Within DFT-PBEsol, a (001) slab of CoCu<sub>2</sub> (t ≈ 11 Å, outermost Cu atoms replaced with Ag) is found to have a theoretical band gap of 0.00 eV.
ordered Sn<sub>0.5</sub>Ge<sub>0.5</sub>O<sub>2</sub> [P2<sub>1</sub>/c] was studied in PBE0@PBE, where its theoretical band gap equals 3.16 eV.
ordered Cd<sub>0.5</sub>Mg<sub>0.5</sub>O(10-10) surface [R-3m] (3.6-Å-thick slab) was studied in HSE03, where its theoretical band gap equals 1.45 eV.
zinc-blende Si<sub>0.5</sub>Ge<sub>0.5</sub> [F-43m] was studied in PW91, where its theoretical band gap equals 0.63 eV. As measured, Si0.5Ge0.5 (alloy, amorphous) has an optical gap of 1.43 eV (film, hydrogenated a-Si,Ge:H, about 50 at.% Ge, magnetron sputtered, Tauc plot).
Within rev-vdW-DF2, a nanosheet of boron monophosphide [P6<sub>3</sub>/mmc] (1 layer thick) is found to have a theoretical band gap of 0.92 eV. Experiment gives bulk BP (F-43m) a band gap of 2.0 eV (300 K).
Rb<sub>2</sub>BiSbAl<sub>2</sub>O<sub>7</sub> [P3m1] was studied in PBE0@PBE, where its theoretical band gap equals 5.31 eV.
Within HSE06@PBE, a nanosheet of alpha-stannous selenide [Pnma] (4-layer) is found to have a theoretical band gap of 1.13 eV. In the lab, SnSe (alpha phase monolayer, staggered black-phosphorus type, Pnma) shows a band gap of 2.12 eV (monolayer, film, 4.2 K, scanning tunneling spectroscopy).
Within vdW-DF2, a nanosheet of Nb<sub>2</sub>WMoS<sub>8</sub> [Cm] (1 layer thick) is found to have a theoretical band gap of 0.00 eV.
CdI2-type hafnium(IV) selenide was studied in PBE0@PBE, where its theoretical band gap equals 1.68 eV. In the lab, it shows a band gap of 1.13 eV (1T octahedral layered).
hexagonal antiperovskite Ba<sub>3</sub>NSb(11-20) surface [P6<sub>3</sub>/mmc] (7.6-Å-thick slab) was studied in RPBE, where its theoretical band gap equals 0.81 eV.
barium metatitanate [Amm2] was studied in B3LYP, where its theoretical band gap equals 4.12 eV. Measurements on BaTiO3 (P4mm) find a band gap of 3.3 eV (n-type).
Ag<sub>6</sub>In<sub>8</sub>BiSb [Cm] was studied in DFT-PBEsol, where its theoretical band gap equals 0.00 eV.
Within hybrid DFT (HSE06), tantalum monoarsenide(110) surface [I4<sub>1</sub>md] (7.3-Å-thick slab) is found to have a theoretical band gap of 0.00 eV.
InBiSc<sub>2</sub>Te<sub>6</sub> [Pm] was studied in DFT (LDA), where its theoretical band gap equals 0.00 eV.
Within DFT-PBE, a (100) slab of IrCoGeSi (thickness t ≈ 14 Å (ordered-cell indices)) is found to have a theoretical band gap of 0.00 eV.
Ba<sub>2</sub>PbTi<sub>3</sub>O<sub>9</sub> [P3m1] was studied in hybrid DFT (HSE06), where its theoretical band gap equals 3.84 eV.
Within HSE06@PBE, a sheet of HfZrP2Cl2 [Pm] (1 layer) is found to have a theoretical band gap of 2.82 eV.
Li<sub>8</sub>Cd<sub>4</sub>SnPd<sub>3</sub> [Pm-3m] was studied in DFT-PBEsol, where its theoretical band gap equals 0.00 eV.
Within LDA (VWN), YCl3 [C2/m] is found to have a theoretical band gap of 4.32 eV.
Within DFT-PBE, SrCaNbTiO6 [Pmmm] is found to have a theoretical band gap of 0.00 eV.
Ca<sub>4</sub>InBi [P4mm] was studied in PBE+SOC, where its theoretical band gap equals 0.00 eV.
A nanosheet of CrMoAs<sub>2</sub>I<sub>2</sub> was studied in revPBE, where its theoretical band gap equals 0.00 eV.
Within r²SCAN+rVV10, Mg<sub>2</sub>SnZnO<sub>4</sub> [Cmmm] is found to have a theoretical band gap of 0.18 eV.
Within PBE0, ordered HgTe<sub>0.5</sub>Se<sub>0.5</sub> [P-4m2] is found to have a theoretical band gap of 0.00 eV.
Within vdW-DF-cx, the (001) surface of rock-salt PbTe [Fm-3m] (16.1 Å film) is found to have a theoretical band gap of 0.78 eV. When bulk PbTe (rock salt, Fm-3m) is measured, the band gap is 0.31 eV (300 K).
Within HSE06@PBE, AlInGa4N6 [Cmm2] is found to have a theoretical band gap of 1.66 eV.
YScN<sub>2</sub> [P4/mmm] was studied in BLYP, where its theoretical band gap equals 0.19 eV.
Within hybrid DFT (HSE06), the (001) surface of TiO2-II [Pbcn] (9.8 Å film) is found to have a theoretical band gap of 4.03 eV. When TiO2 (Pbcn) is measured, the optical gap is 3.18 eV (nanostructure, roughly, taken as an indirect gap, at an unstated temperature, by EELS and diffuse reflectance, on a nanocrystalline powder).
Within DFT-PBEsol, NbSbO<sub>5</sub> [Cmc2<sub>1</sub>] is found to have a theoretical band gap of 2.51 eV.
MgZnSSe [R3m] was studied in WC, where its theoretical band gap equals 1.59 eV.
Within DFT-PBEsol, the (010) surface of ZrTiSi2 [Pmc21] (15.4 Å film) is found to have a theoretical band gap of 0.00 eV.
RbAgHfTe<sub>3</sub>(010) surface [P2<sub>1</sub>/m] (6.2-Å-thick slab) was studied in DFT-PBEsol, where its theoretical band gap equals 0.00 eV.